{"formula": "rhombohedral ZnGePAs", "sg": "R3m", "xc": "PET-MAD-S 1.6 (machine-learned potential)", "formation energy per atom [eV/atom]": -0.23}
{"formula": "cubic SnSi7C8", "sg": "F-43m", "xc": "RPBE", "remark": "doubtful: it includes the strain energy of another functional's geometry", "formation energy per atom [eV/atom]": -0.05}
{"formula": "monoclinic Hf2ZrSSe5", "sg": "Cm", "xc": "PET-OMAD-S+D3(BJ) (machine-learned potential)", "formation energy per atom [eV/atom]": -1.37}
{"formula": "trigonal In2AlGaTe4", "sg": "P3m1", "xc": "r2SCAN+rVV10", "remark": "doubtful: it includes the strain energy of another functional's geometry", "formation energy per atom [eV/atom]": -0.42}
{"formula": "rhombohedral CdInAlS4", "sg": "R3m", "case": "free-standing 2D crystal, layer count 1", "xc": "r2SCAN+D3(BJ)", "remark": "doubtful: it includes the strain energy of another functional's geometry", "formation energy per atom [eV/atom]": -0.91}
{"formula": "triclinic HfZrW2O10", "sg": "P1", "xc": "DFT-PBE", "remark": "doubtful: it includes the strain energy of another functional's geometry", "formation energy per atom [eV/atom]": -2.60}
{"formula": "tetragonal In2AlAs3", "sg": "I-4m2", "xc": "DFT-PBE", "remark": "doubtful: it includes the strain energy of another functional's geometry", "formation energy per atom [eV/atom]": -0.30}
{"formula": "trigonal TaNbN2Br2", "sg": "P3m1", "xc": "DFT-PBE", "remark": "doubtful: it includes the strain energy of another functional's geometry", "formation energy per atom [eV/atom]": -0.45}
{"formula": "MgZnSe2", "sg": "P63mc", "xc": "DFT-PBE", "formation energy per atom [eV/atom]": -0.97}
{"formula": "rhombohedral LaFeO3", "sg": "R-3c", "xc": "DFT-PBEsol", "formation energy per atom [eV/atom]": -2.50, "measured": "LaFeO3 (Pnma): formation enthalpy -1351 kJ/mol (compiled experimental thermochemistry)"}
{"formula": "rhombohedral NaBiSSe", "sg": "R3m", "xc": "DFT-PBEsol", "formation energy per atom [eV/atom]": -0.75}
{"formula": "tetragonal Li3SbO4", "sg": "I4/mmm", "xc": "DFT (r2SCAN)", "formation energy per atom [eV/atom]": -1.97}
{"formula": "monoclinic LiAlSiGeO6", "sg": "C2", "xc": "DFT-PBE", "formation energy per atom [eV/atom]": -2.43}
{"formula": "monoclinic HfZrSe2Te2", "sg": "C2/m", "case": "free-standing 2D crystal, layer count 1", "xc": "rev-vdW-DF2", "formation energy per atom [eV/atom]": -1.02}
{"formula": "monoclinic Ga2Al3As5", "sg": "Cm", "xc": "DFT (r2SCAN)", "formation energy per atom [eV/atom]": -0.56}
{"formula": "B4 MgSe", "xc": "PET-OMAD-S (machine-learned potential)", "formation energy per atom [eV/atom]": -1.22, "measured": "MgSe (phase not stated): formation enthalpy -65.2 kcal/mol (298 K)"}
{"formula": "monoclinic Cu3Al4", "sg": "C2/m", "xc": "MACE-MPA-0 (machine-learned potential)", "formation energy per atom [eV/atom]": -0.11}
{"formula": "trigonal HfTaNb2N4", "sg": "P3m1", "xc": "DFT-PBEsol", "remark": "doubtful: it includes the strain energy of another functional's geometry", "formation energy per atom [eV/atom]": -1.66}
{"formula": "K2BiSbO6", "sg": "R3", "xc": "DFT-PBE", "formation energy per atom [eV/atom]": -1.42}
{"formula": "monoclinic Ti2MoWS8", "sg": "Pm", "xc": "r2SCAN+D3(BJ)", "formation energy per atom [eV/atom]": -1.20}
{"formula": "rhombohedral TiSn2Se6", "sg": "R-3", "case": "free-standing 2D crystal, layer count 1", "xc": "PBE+D3(BJ)", "formation energy per atom [eV/atom]": -0.44}
{"formula": "B1 ZrN", "xc": "PBE+rVV10L", "remark": "doubtful: it includes the strain energy of another functional's geometry", "formation energy per atom [eV/atom]": -1.86, "measured": "formation enthalpy -365.5 kJ/mol (B1)"}
{"formula": "monoclinic Ta5Sb2As2", "sg": "C2/m", "xc": "revPBE", "remark": "doubtful: it includes the strain energy of another functional's geometry", "formation energy per atom [eV/atom]": -0.25}
{"formula": "Lu2PBi", "sg": "R-3m", "xc": "DFT-PBE", "remark": "doubtful: it includes the strain energy of another functional's geometry", "formation energy per atom [eV/atom]": -1.11}